First-principles data

When Co$_{5}$PdFe$_{2}$ (R3m) is calculated with SevenNet-l3i5 (machine-learned potential), the volume is 11.8 Å³ per atom.

When MoCu3 (Pmmn) (on the lattice of MoNi3) is calculated with DFT (PBEsol), the density of states within about 0.2 eV of the Fermi level is 0.839 states/eV per atom.

We ran DFT (PBEsol) on Ta$_{6}$AlGaP (P$\bar{6}$) (on the lattice of Zr6AlGaP) and found that its density of states within about 0.2 eV of the Fermi level is 0.660 states/eV per atom.

When Hg$_{3}$Bi$_{2}$S$_{2}$Cl$_{8}$ (C2/m) (+0.8% biaxial strain in the (100) plane) is calculated with rev-vdW-DF2, the calculated smallest direct gap is 2.880 eV. Measurements on unstrained Hg3Bi2S2Cl8 (C2/m) find an optical gap of 3.26 eV (at an unstated temperature, by optical measurement).